Task: estimate the r2SCAN result for carbon at the oxygen position (C_O) (next to 5 Hf and 1 Zr) in triclinic Hf3ZrO (P1, no. 1) (1 in 6).
Answer: unit-cell edge length a 5.625 angstrom, lattice parameter b 6.080 angstrom, c-axis lattice parameter 6.080 angstrom, average nearest-neighbor distance at the 6-coordinate dopant site 2.246 angstrom and relative variation of the volume per atom 0.739 %

Task: estimate the r2SCAN result for cubic BaSrAgSb (F-43m, no. 216).
Answer: unit-cell edge length a 8.141 angstrom

Q: What does r2SCAN give for In substituting for Cd (site 2 of 2) in MgCd2Hg4Te7 (P1) (1 in 4)?
A: The unit-cell edge length a is 4.675 angstrom, the lattice parameter b is 10.38 angstrom, the c-axis lattice parameter is 11.36 angstrom, the average nearest-neighbor distance at the 4-coordinate dopant site is 2.862 angstrom and the relative variation of the volume per atom is 1.314 %.

Task: estimate the r2SCAN result for Sc4CdZnO8 (F-43m).
Answer: unit-cell edge length a 8.867 angstrom

Task: estimate the r2SCAN result for tellurium at the phosphorus position (Te_P) (next to 1 P) in orthorhombic Ba5P4 (Cmce, no. 64) (1 in 16).
Answer: unit-cell edge length a 16.60 angstrom, lattice parameter b 8.482 angstrom, c-axis lattice parameter 8.567 angstrom and relative variation of the volume per atom 1.816 %

Task: estimate the r2SCAN result for trigonal CoPbO6At (P312, no. 149).
Answer: unit-cell edge length a 5.174 angstrom, c-axis lattice parameter 5.422 angstrom, D_calc 7.556 g/cc, mean distance to the closest neighbouring atom 1.977 angstrom and minimum atomic pair distance r_min 1.890 angstrom

Task: estimate the r2SCAN result for indium at the germanium position (In_Ge) in tetragonal Ru4GeSi3 (P4/mmm, no. 123) (1 in 4).
Answer: unit-cell edge length a 2.942 angstrom, c-axis lattice parameter 11.87 angstrom, average nearest-neighbor distance at the 8-coordinate dopant site 2.670 angstrom and relative variation of the volume per atom 1.363 %

Task: estimate the r2SCAN+rVV10 result for SnSb2Te4 (R-3m).
Answer: unit-cell edge length a 4.332 angstrom and c-axis lattice parameter 42.13 angstrom
When SnSb2Te4 (R-3m) is measured, a = 4.298, c = 41.57 Å (X-ray diffraction).

Task: estimate the HSE06 result for calcite (calcium carbonate).
Answer: unit-cell edge length a 5.003 angstrom and c-axis lattice parameter 17.15 angstrom
Measurements on CaCO3 (R-3c) find a = 4.99, c = 17.002 Å (trigonal).

Q: What does r2SCAN give for rhombohedral Sr2RhZn (R3m, no. 160)?
A: The unit-cell edge length a is 4.334 angstrom, the c-axis lattice parameter is 24.03 angstrom, the D_calc is 4.377 g/cc, the mean distance to the closest neighbouring atom is 2.856 angstrom and the minimum atomic pair distance r_min is 2.502 angstrom.

Q: What does rev-vdW-DF2 give for tellurium at the selenium position (Te_Se) (site 7 of 7) in triclinic Sn3PtSSe7 (P1, no. 1) (1 in 14)?
A: The unit-cell edge length a is 3.834 angstrom, the lattice parameter b is 6.637 angstrom, the c-axis lattice parameter is 12.33 angstrom, the average nearest-neighbor distance at the 3-coordinate dopant site is 2.895 angstrom and the relative variation of the volume per atom is 1.720 %.

Q: What does r2SCAN give for thallium at the aluminum position (Tl_Al) in rhombohedral V7Al (R-3m, no. 166) (1 in 4)?
A: The unit-cell edge length a is 8.555 angstrom, the c-axis lattice parameter is 10.38 angstrom, the average nearest-neighbor distance at the 14-coordinate dopant site is 2.870 angstrom and the relative variation of the volume per atom is 1.472 %.

Q: What does PBEsol give for gold at the nickel position (Au_Ni) (site 4 of 4) in orthorhombic Fe3Co2Ni7 (Pmmm, no. 47) (7.14% Au)?
A: The unit-cell edge length a is 3.488 angstrom, the lattice parameter b is 3.548 angstrom, the c-axis lattice parameter is 10.56 angstrom, the average nearest-neighbor distance at the 12-coordinate dopant site is 2.532 angstrom and the relative variation of the volume per atom is 3.161 %.

Task: estimate the r2SCAN result for nickel at the cobalt position (Ni_Co) in monoclinic CoPd3Si4 (Pm, no. 6) (1 in 4).
Answer: unit-cell edge length a 5.476 angstrom, lattice parameter b 3.384 angstrom, c-axis lattice parameter 6.018 angstrom, average nearest-neighbor distance at the 6-coordinate dopant site 2.394 angstrom and relative variation of the volume per atom 0.319 %

Q: What does r2SCAN+D3(BJ) give for rhombohedral Sr3Bi2Se6 (R-3m, no. 166)?
A: The unit-cell edge length a is 4.295 angstrom and the c-axis lattice parameter is 61.40 angstrom.

Q: What does r2SCAN give for trigonal Mg2ZrPt3 (P-3m1, no. 164)?
A: The unit-cell edge length a is 4.578 angstrom and the c-axis lattice parameter is 11.12 angstrom.

Task: estimate the r2SCAN result for phosphorus at the silicon position (P_Si) (site 1 of 6) in orthorhombic SnGe3Si6 (Imm2, no. 44) (1 in 18).
Answer: unit-cell edge length a 3.953 angstrom, lattice parameter b 3.963 angstrom, c-axis lattice parameter 28.06 angstrom, average nearest-neighbor distance at the 4-coordinate dopant site 2.370 angstrom and relative variation of the volume per atom -0.709 %

Q: What does r2SCAN give for orthorhombic Mg4La2PdAu (Amm2, no. 38)?
A: The unit-cell edge length a is 8.266 angstrom, the lattice parameter b is 4.471 angstrom and the c-axis lattice parameter is 10.51 angstrom.

Task: estimate the r2SCAN result for cobalt at the copper position (Co_Cu) in tetragonal CaCu2SiS4 (I-42m, no. 121) (1 in 8).
Answer: unit-cell edge length a 5.910 angstrom, c-axis lattice parameter 8.907 angstrom, average nearest-neighbor distance at the 4-coordinate dopant site 2.300 angstrom and relative variation of the volume per atom -0.574 %

Q: What does HSE06 give for hexagonal Bi2Si3S9 (P6_3/m, no. 176)?
A: The unit-cell edge length a is 8.482 angstrom, the c-axis lattice parameter is 12.14 angstrom, the D_calc is 3.473 g/cc, the mean distance to the closest neighbouring atom is 2.185 angstrom and the mean nearest-neighbour (NN) distance of bismuth for a coordination number of 3 is 2.593 angstrom.

Q: What does r2SCAN give for copper at the gold position (Cu_Au) in tetragonal Hf5Co2Au (I4/mcm, no. 140) (1 in 4)?
A: The unit-cell edge length a is 7.179 angstrom, the c-axis lattice parameter is 11.26 angstrom, the average nearest-neighbor distance at the 10-coordinate dopant site is 2.913 angstrom and the relative variation of the volume per atom is -0.902 %.

Task: estimate the r2SCAN result for sulfur at the tellurium position (S_Te) (site 2 of 2) in rhombohedral RbScTe2 (R3m, no. 160) (1 in 14).
Answer: unit-cell edge length a 4.289 angstrom, c-axis lattice parameter 25.50 angstrom, average nearest-neighbor distance at the 3-coordinate dopant site 2.638 angstrom and relative variation of the volume per atom -1.933 %

Q: What does HSE06 give for aluminum at the vanadium position (Al_V) in monoclinic HfV2O6 (C2/m, no. 12) (1 in 6)?
A: The unit-cell edge length a is 10.41 angstrom, the lattice parameter b is 3.361 angstrom, the c-axis lattice parameter is 7.064 angstrom, the average nearest-neighbor distance at the 5-coordinate dopant site is 1.909 angstrom and the relative variation of the volume per atom is 0.175 %.

Task: estimate the PBEsol result for cubic Fe5Rh3 (Im-3m, no. 229).
Answer: unit-cell edge length a 5.872 angstrom, D_calc 9.646 g/cc, mean distance to the closest neighbouring atom 2.542 angstrom and mean nearest-neighbour (NN) distance of rhodium for a coordination number of 8 2.542 angstrom

Q: What does r2SCAN give for In substituting for B (next to 2 C) in B13C2 (R-3m) (1 in 26)?
A: The unit-cell edge length a is 5.641 angstrom, the c-axis lattice parameter is 12.68 angstrom, the average nearest-neighbor distance at the 2-coordinate dopant site is 1.990 angstrom and the relative variation of the volume per atom is 4.601 %.

Q: What does PBEsol give for monoclinic CsKZnSn (P2_1/m, no. 11)?
A: The unit-cell edge length a is 6.496 angstrom, the lattice parameter b is 6.398 angstrom and the c-axis lattice parameter is 7.688 angstrom.

Task: estimate the r2SCAN result for orthorhombic Ga5NPAs3 (Imm2, no. 44).
Answer: unit-cell edge length a 3.824 angstrom, lattice parameter b 3.824 angstrom and c-axis lattice parameter 26.74 angstrom

Q: What does r2SCAN give for tetragonal RhPt12In3 (P4/mmm, no. 123)?
A: The unit-cell edge length a is 3.999 angstrom and the c-axis lattice parameter is 15.93 angstrom.

Task: estimate the r2SCAN result for hexagonal Pt24HfIn15 (P-6m2, no. 187).
Answer: unit-cell edge length a 5.610 angstrom and c-axis lattice parameter 27.75 angstrom

Task: estimate the r2SCAN result for platinum at the copper position (Pt_Cu) (site 2 of 2) in hexagonal SrCu (P6_3/mmc, no. 194) (1 in 16).
Answer: unit-cell edge length a 4.286 angstrom, c-axis lattice parameter 15.78 angstrom, average nearest-neighbor distance at the 3-coordinate dopant site 2.531 angstrom and relative variation of the volume per atom 0.601 %

Q: What does r2SCAN give for Ge substituting for B (site 3 of 3) in AlBAs2 (Cm) (1 in 8)?
A: The unit-cell edge length a is 13.20 angstrom, the lattice parameter b is 7.518 angstrom, the c-axis lattice parameter is 6.434 angstrom, the average nearest-neighbor distance at the 4-coordinate dopant site is 2.474 angstrom and the relative variation of the volume per atom is 3.099 %.

Task: estimate the r2SCAN result for bismuth at the silicon position (Bi_Si) in tetragonal SrCu2SiS4 (I-42m, no. 121) (1 in 4).
Answer: unit-cell edge length a 6.184 angstrom, average nearest-neighbor distance at the 4-coordinate dopant site 2.581 angstrom and relative variation of the volume per atom 6.018 %